Computed values

CaV<sub>4</sub>O<sub>8</sub> (P1, #1), neutral O monovacancy (site 7 of 8), simulation box of 26 atoms by DFT (r2SCAN) => DOS within ~0.4 eV of E<sub>F</sub> 0.308 states/eV per atom, spin polarization P close to the Fermi level 99.47 %, net spin magnetization integrated over the cell 14 Bohr magnetons, highest spin moment of any atom 1.552 Bohr magnetons
Sc<sub>3</sub>GeS<sub>2</sub>, (001)-cut slab, thickness ≈ 11 Å, indexed as {110} in the underlying cubic cell, Ga substituted for the outermost Sc by TM => DOS within ~0.2 eV of E<sub>F</sub> 0.345 states/eV per atom
γ-CuI (F-43m) by hybrid DFT (HSE06) => calculated E<sub>g</sub> 2.2 eV [experiment: band gap 2.95 eV (sphalerite, 298 K, direct)]
B2 PdCu (Pm-3m), Ta substituting for Cu, 1 in 16 by DFT (PBEsol) => DOS within ~0.4 eV of E<sub>F</sub> 0.479 states/eV per atom
YFe<sub>4</sub>As<sub>2</sub> (P4<sub>2</sub>/mnm, #136), substitutional Ge impurity at the As site, sublattice concentration 1/8 by SOGGA (remark: doubtful: it includes the strain energy of another functional's geometry) => substitution energy E<sub>sub</sub> 0.5 eV
TaTiW<sub>2</sub>Mo<sub>2</sub> (I4/mmm, #139) by DFT (PBEsol) => DOS within ~0.4 eV of E<sub>F</sub> 0.776 states/eV per atom, VRH shear modulus G 86.64 GPa, E<sub>Hill</sub> 233.3 GPa, maximum phonon frequency at Γ (simulation cell) 295.5 1/cm, energy of mixing ΔE<sub>mix</sub> (reference states: TaW<sub>3</sub>Mo<sub>2</sub> and TaTi<sub>3</sub>Mo<sub>2</sub>, both in space group P4/mmm) -50.42 meV atom⁻¹, Poisson's ratio (Voigt–Reuss–Hill average) 0.347
Hf3S4Se2 (P31m) by HSE06+D3 => calculated E<sub>g</sub> 1.6 eV
Ba2MgZn3Si4 (P-4m2), La substituting for Ba, 1 in 8 by BEEF-vdW (remark: doubtful: it includes the strain energy of another functional's geometry) => substitution energy E<sub>sub</sub> -0.8 eV
La<sub>2</sub>ZnIn (P4/mmm, #123) by rev-vdW-DF2 (remark: doubtful: it includes the strain energy of another functional's geometry) => formation energy -0.4 eV per atom
Ba2WMoO8 (I-4), Cl substituting for O (next to 1 W), 1 in 16 by hybrid DFT (HSE06) (remark: doubtful: differences from other cells or methods may come from unequal k-meshes, smearings or other settings) => highest spin moment of any atom 0.401 Bohr magnetons
lead metastannate (100) surface (C2/m, #12), 12.6 Å thick by hybrid DFT (HSE06) => calculated E<sub>g</sub> 3.2 eV [experiment: bulk PbSnO3 (Fd-3m): band gap 2.8 eV (powder, UV-vis diffuse reflectance)]
Mg<sub>6</sub>STe<sub>5</sub> (C2/m, #12) by hybrid DFT (HSE06) => average volume per atom 25 Å3/atom
Ba<sub>4</sub>Sr<sub>4</sub>SiGe<sub>3</sub> (P-43m, #215) by hybrid DFT (HSE06) => average volume per atom 41 Å3/atom
Mg<sub>2</sub>Al<sub>3</sub>B<sub>10</sub> (P6/mmm, #191) by HLE17 => DOS within ~0.4 eV of E<sub>F</sub> 0.090 states/eV per atom
Nb<sub>8</sub>Fe (010) surface (Fmmm, #69), 14.5 Å thick by HISS => calculated E<sub>g</sub> 0.0 eV
BaNi<sub>2</sub>SnSb (100) surface (P4/nmm, #129), 4.5 Å thick by hybrid DFT (HSE06) => DOS within ~0.2 eV of E<sub>F</sub> 0.586 states/eV per atom
Ca<sub>3</sub>STe<sub>2</sub> (11-20) surface (P-3m1, #164), 4.3 Å thick by SCAN+rVV10 => CBM depth below vacuum 2.2 eV
MgHf<sub>3</sub>N (110) surface (Cmcm, #63), 9.4 Å thick by hybrid DFT (HSE06) => vacuum work function 3.2 eV
CaBiBS<sub>4</sub> (C2/m, #12), atomically thin sheet, thickness of 2 layers by HSE06+D3 => CBM depth below vacuum 3.5 eV
delafossite PdCoO<sub>2</sub> (R-3m, #166), substitutional Sc impurity at the Co site, sublattice concentration 1/7 by DFT (r2SCAN) => substitution energy E<sub>sub</sub> -4.9 eV
ZrReS<sub>4</sub>, neutral Re monovacancy in a sheet, simulation box of 36 atoms by DFT (r2SCAN) => vacuum work function 6.0 eV
Ni6SiS2 (I4mm), (100) surface, 5.2 Å film by HISS => DOS within ~0.2 eV of E<sub>F</sub> 0.331 states/eV per atom
Ca<sub>2</sub>Au<sub>3</sub>InGa<sub>4</sub> (P-4m2, #115), substitutional Zn impurity at the In site, sublattice concentration 1/4 by DFT (PBEsol) => DOS within ~0.4 eV of E<sub>F</sub> 0.395 states/eV per atom
Sr<sub>3</sub>Mg<sub>2</sub>Al<sub>4</sub> (110) surface (C2/m, #12), 8.8 Å thick by DFT (PBEsol) => specific surface energy 0.6 J m⁻²
TaTiCo<sub>5</sub>Ru (Pmm2, #25) by DFT (r2SCAN) => mean Ru–neighbor distance (12 nearest neighbors) 2.589 Å
Hf3Se2 (I4/mmm), sheet, 3 layers by rVV10 => cleavage energy E<sub>cl</sub> 0.6 J m⁻²
TaNbW<sub>6</sub> (010) surface (Imm2, #44), 11.2 Å thick by r2SCAN+SOC => vacuum work function 4.8 eV
Rb2HOBr (P21/m) by DFT (r2SCAN) => average volume per atom 26 Å3/atom
HfGeTe, (100)-cut slab, thickness ≈ 10 Å, Sn substituted for the outermost Ge by vdW-DF3-opt2 => vacuum work function 4.5 eV
Cd<sub>9</sub>Al<sub>2</sub>Zn<sub>13</sub>O<sub>24</sub> (P31m, #157), pair arrangement: intermediate by hybrid DFT (HSE06) => calculated E<sub>LUMO</sub> − E<sub>HOMO</sub> 0.000 eV
Y4Co3Ga (Pmm2) by DFT (PBEsol) => formation energy -0.3 eV per atom
ThSi2-type yttrium disilicide by DFT (PBEsol) => DOS within ~0.4 eV of E<sub>F</sub> 0.424 states/eV per atom